Computed values

compound	case	expt.	method	atomic volume [Å³ per atom]
rock-salt sodium chloride	at 4 GPa	NaCl (Fm-3m) at ambient pressure: volume = 22.43 Å³/atom (298 K, diffraction)	PET-MAD-S 1.6 (machine-learned potential)	19.6
zinc-blende cadmium telluride	-	volume = 34.01 Å³/atom (diffraction)	DFT-PBE	35.8
3C-silicon carbide	-1% uniaxial strain along [001]	unstrained SiC (F-43m): volume = 10.35 Å³/atom (diffraction)	DFT-PBE	10.4
rutile germanium dioxide	-	volume = 9.21 Å³/atom (diffraction)	DFT-PBE	9.9